γ-MoC: calculated and measured properties

Lattice constant a: calculated: DFT (PBEsol) 2.891 Å; DFT (PBE) 2.915 Å; DFT (r2SCAN) 2.911 Å | expt.: 2.9 Å (simple hexagonal); 2.898 Å (γ, hexagonal, possibly oxygen-stabilised)
Density: calculated: DFT (PBEsol) 8.826 g/cm³; DFT (PBE) 8.62 g/cm³; r²SCAN+rVV10 8.71 g/cm³; DFT (r2SCAN) 8.67 g/cm³; DFT-LDA 8.96 g/cm³; r²SCANh 8.76 g/cm³ | expt.: 8.65 g/cm³ (γ, hexagonal); 8.774 g/cm³ (WC type, 298 K, theoretical, from lattice constants); 8.7 g/cm³ (γ, hexagonal)
Formation energy: calculated: DFT-LDA -0.23 eV/atom; DFT (r2SCAN) -0.16 eV/atom; WC -0.23 eV/atom; RPA@r²SCAN -0.175 eV/atom; BLYP -0.216 eV/atom; PET-MAD-S 1.6 (machine-learned potential) -0.195 eV/atom; PET-OMat-S (machine-learned potential) -0.213 eV/atom; PET-OMAD-S (machine-learned potential) -0.222 eV/atom; DFT (PBE) -0.196 eV/atom; OFR2 -0.262 eV/atom; MACE-MPA-0 (machine-learned potential) -0.084 eV/atom; DFT (PBEsol) -0.225 eV/atom; hybrid DFT (HSE06) -0.185 eV/atom; AM05 -0.212 eV/atom | expt.: -8.4 kJ/mol, or -0.0435 eV/atom (formation enthalpy, simple hexagonal, 298 K)
Lattice constant c: calculated: DFT (PBE) 2.826 Å; DFT (r2SCAN) 2.818 Å; DFT (PBEsol) 2.806 Å | expt.: 2.81 Å (simple hexagonal); 2.809 Å (WC type, 298 K); 2.786 Å (hexagonal, diffraction database reference); 2.82 Å (γ, WC type, phase in sintered diamond-Mo composite, X-ray diffraction)